LAK predicts that rutile SnO2 [P42/mnm] (+3% biaxial strain in the (001) plane) has a lowest zone-center optical phonon frequency (negative if imaginary) of 153.2 cm⁻¹.
SevenNet-0 (machine-learned potential) predicts that PbSrGe2O6 [P4/mmm] (remark: without LO-TO splitting) has a highest optical phonon frequency at Γ of 603 cm⁻¹.
PBE predicts that Rb4CuPBr3 [P-6m2] (2 GPa) has a lattice constant a of 9.580 Å, a unit-cell parameter c of 4.210 Å, a density of 3.355 g/cm³, a ⟨dNN⟩ of 3.025 Å, a minimum distance from Cu to its nearest neighbors of 2.105 Å and a longest Cu–neighbour distance in the first coordination sphere of 2.105 Å.
HSE06@PBE predicts that H2CdO2 [P-3m1] ((0001) biaxial strain, ε = -0.5%) has a theoretical band gap Eg of 3.34 eV. Measurements on H2CdO2 (P-3m1) find a band gap of 4.45 eV (nanostructure, 40 nm, optical absorption).
PBE gives BaTiTe2H2 [Pmm2] a lowest zone-center optical phonon frequency (negative if imaginary) of 48.45 cm⁻¹.
HSE06@PBE predicts that NaH6TeO6F [R3] (-2.4% uniaxial deformation along [0001], cell otherwise fixed) has a theoretical minimum direct band gap of 5.737 eV.
r²SCAN predicts that Hf3SnO8 [I212121] has a volume per atom of 13.8 Å³ per atom.
LDA gives sphalerite ZnTe a volume per atom of 27.3 Å³ per atom. When it is measured, the volume is 28.08 Å³/atom (diffraction).